- Pd3InAs3 (R-3m, No. 166): a learned potential, on a structure that the potential relaxed and DFT didn't mean atomic volume of the structure optimised with a machine-learned potential and not with DFT 17.94 A^3/atom, formation energy from a machine-learning potential on its own relaxed structure without DFT relaxation -0.207 eV per atom, ML-potential decomposition energy (negative if stable, structure relaxed by the potential and not by DFT) 268 meV per atom
- BiNbO4 (bismuth niobate) (P3121, No. 152): a learned potential, on a structure that the potential relaxed and DFT didn't mean atomic volume of the structure optimised with a machine-learned potential and not with DFT 18.84 A^3/atom, formation energy from a machine-learning potential on its own relaxed structure without DFT relaxation -1.939 eV per atom, ML-potential decomposition energy (negative if stable, structure relaxed by the potential and not by DFT) 302 meV per atom [experiment: BiNbO4 (P-1): volume 13.55 Å³/atom (diffraction)]
- Ti2MoSn (Cmcm, No. 63): a learned potential, on a structure that the potential relaxed and DFT didn't mean atomic volume of the structure optimised with a machine-learned potential and not with DFT 16.96 A^3/atom, formation energy from a machine-learning potential on its own relaxed structure without DFT relaxation -0.361 eV per atom, ML-potential decomposition energy (negative if stable, structure relaxed by the potential and not by DFT) -37 meV per atom
- FePd2Be2 (I4/mmm): a learned potential, on a structure that the potential relaxed and DFT didn't mean atomic volume of the structure optimised with a machine-learned potential and not with DFT 12.33 A^3/atom, formation energy from a machine-learning potential on its own relaxed structure without DFT relaxation -0.077 eV per atom, ML-potential decomposition energy (negative if stable, structure relaxed by the potential and not by DFT) 428 meV per atom
- LaMnAlO4 (Pnma, No. 62): a learned potential, on a structure that the potential relaxed and DFT didn't mean atomic volume of the structure optimised with a machine-learned potential and not with DFT 11.42 A^3/atom, formation energy from a machine-learning potential on its own relaxed structure without DFT relaxation -3.022 eV per atom, ML-potential decomposition energy (negative if stable, structure relaxed by the potential and not by DFT) 246 meV per atom
- IrO2H (Pmn21): a learned potential, on a structure that the potential relaxed and DFT didn't mean atomic volume of the structure optimised with a machine-learned potential and not with DFT 8.35 A^3/atom, formation energy from a machine-learning potential on its own relaxed structure without DFT relaxation -0.846 eV per atom, ML-potential decomposition energy (negative if stable, structure relaxed by the potential and not by DFT) 69 meV per atom
- Ni3PdSb3 (Pnma): a learned potential, on a structure that the potential relaxed and DFT didn't mean atomic volume of the structure optimised with a machine-learned potential and not with DFT 16.86 A^3/atom, formation energy from a machine-learning potential on its own relaxed structure without DFT relaxation -0.260 eV per atom, ML-potential decomposition energy (negative if stable, structure relaxed by the potential and not by DFT) 110 meV per atom
- Fe2Ni (I4/mmm): a learned potential, on a structure that the potential relaxed and DFT didn't mean atomic volume of the structure optimised with a machine-learned potential and not with DFT 11.55 A^3/atom, formation energy from a machine-learning potential on its own relaxed structure without DFT relaxation 0.012 eV per atom, ML-potential decomposition energy (negative if stable, structure relaxed by the potential and not by DFT) 65 meV per atom
- PtO2H2 (P21/c): a learned potential, on a structure that the potential relaxed and DFT didn't mean atomic volume of the structure optimised with a machine-learned potential and not with DFT 9.34 A^3/atom, formation energy from a machine-learning potential on its own relaxed structure without DFT relaxation -0.748 eV per atom, ML-potential decomposition energy (negative if stable, structure relaxed by the potential and not by DFT) 100 meV per atom [experiment: PtO2H2 (phase not stated): formation enthalpy -87.5 kcal/mol (298 K)]
- ScSi (scandium monosilicide) (Cmcm, No. 63): a learned potential, on a structure that the potential relaxed and DFT didn't mean atomic volume of the structure optimised with a machine-learned potential and not with DFT 17.85 A^3/atom, formation energy from a machine-learning potential on its own relaxed structure without DFT relaxation -0.783 eV per atom, ML-potential decomposition energy (negative if stable, structure relaxed by the potential and not by DFT) 38 meV per atom
- CaBeO2 (I-42d, No. 122): a learned potential, on a structure that the potential relaxed and DFT didn't mean atomic volume of the structure optimised with a machine-learned potential and not with DFT 10.04 A^3/atom, formation energy from a machine-learning potential on its own relaxed structure without DFT relaxation -3.016 eV per atom, ML-potential decomposition energy (negative if stable, structure relaxed by the potential and not by DFT) 205 meV per atom
- KCrH4 (R-3m, No. 166): a learned potential, on a structure that the potential relaxed and DFT didn't mean atomic volume of the structure optimised with a machine-learned potential and not with DFT 11.74 A^3/atom, formation energy from a machine-learning potential on its own relaxed structure without DFT relaxation -0.030 eV per atom, ML-potential decomposition energy (negative if stable, structure relaxed by the potential and not by DFT) 95 meV per atom